Compound & Symmetry & System & expt. & Functional & Remark & Result \\
\hline
MgCdF4 & P4/mmm & - & - & DFT-PBEsol & - & directionally averaged hole effective mass (harmonic mean) 2.035 mₑ \\
Zr2CS MAX phase & P63/mmc & N substituting for S, 12.5% N & - & DFT-r2SCAN & - & lattice parameter along the a axis 3.412 angstrom; c-axis length 12.04 angstrom; ⟨d⟩ from the doped site to its 6 NNs 2.529 angstrom; volume change per atom -2.189 % \\
Ga$_{2}$S$_{3}$ (digallium trisulfide) & No. 148 & (11$\bar{2}$0) facet, 6.2 Å thick layer & - & HSE06@PBE & doubtful: the cells may differ in a second way, such as a distortion that only some of them made, so their differences needn't come from the stated change & EA 3.86 eV \\
α-trigermanium tetranitride & - & S$_\text{N}$ defect (site 3 of 4), site fraction 1/16 & - & DFT-r2SCAN & - & total magnetic moment per cell 0.999 μB; largest atomic spin magnetic moment 0.271 μB \\
GaInO$_{6}$Sc$_{2}$ & No. 146 & - & - & DFT-r2SCAN & - & lattice parameter along the a axis 5.287 angstrom; c-axis length 14.17 angstrom \\
α-Si3N4 & P31c & - & formation enthalpy = -828.7 kJ/mol (powder, 298.15 K, fluorine combustion calorimetry) & DFT-PBE & doubtful: it includes the strain energy of another functional's geometry & heat of formation -1.00 eV per atom \\
Al$_{3}$CoRhRu & No. 38 & (010) facet, 6.2 Å thick layer & - & DFT-PBE & - & density of electronic states g(E) within roughly 0.2 eV on either side of the Fermi level 0.774 states/eV per atom \\
ZrO2 & Pca21 & - & ZrO2 (phase not stated): formation enthalpy = -1086 kJ/mol, or -3.751 eV/atom (298 K) & r2SCAN+rVV10 & - & heat of formation -3.80 eV per atom \\
MoS$_{4}$Ta & No. 6 & two-dimensional structure, 2-layer stack & - & optB88-vdW & - & calculated bandgap energy 0.00 eV \\
Ag$_{3}$Sb & No. 59 & (100) facet, 9.8 Å thick layer & - & DFT-PBEsol & - & density of electronic states g(E) within roughly 0.2 eV on either side of the Fermi level 0.219 states/eV per atom \\
Ga$_{3}$InSe$_{8}$Tl$_{4}$ & No. 111 & - & - & DFT-r2SCAN & - & heat of formation -0.67 eV per atom \\
ordered PbS$_{0.5}$Se$_{0.5}$ & No. 129 & (100) facet, 6.4 Å thick layer & bulk PbS0.5Se0.5 (alloy, Fm-3m): band gap = 0.33 eV (300 K) & DFT-r2SCAN & - & calculated bandgap energy 0.86 eV \\
FeP$_{2}$Sc$_{3}$Y$_{3}$ & No. 38 & - & - & DFT-PBEsol & - & volume per atom 20.2 Å^3/atom \\
AsP$_{2}$Sb$_{3}$Sr$_{3}$Zn$_{6}$ & No. 157 & - & - & revPBE & - & density of electronic states g(E) within roughly 0.4 eV on either side of the Fermi level 0.053 states/eV per atom; formation energy referenced to the P3m1 phases of SrZn$_{2}$AsSb and SrZn$_{2}$PSb -0.241 meV per atom \\
BiSbSeTe$_{2}$ & No. 160 & two-dimensional structure, 2-layer stack & - & PBE+D4 & doubtful & EA 4.55 eV \\
C$_{2}$Hf$_{2}$NZr & No. 10 & - & - & DFT-PBE & doubtful: it includes the strain energy of another functional's geometry & formation energy referenced to the P2/m phases of Hf$_{2}$ZrN$_{3}$ and Hf$_{2}$ZrC$_{3}$ -58.59 meV per atom \\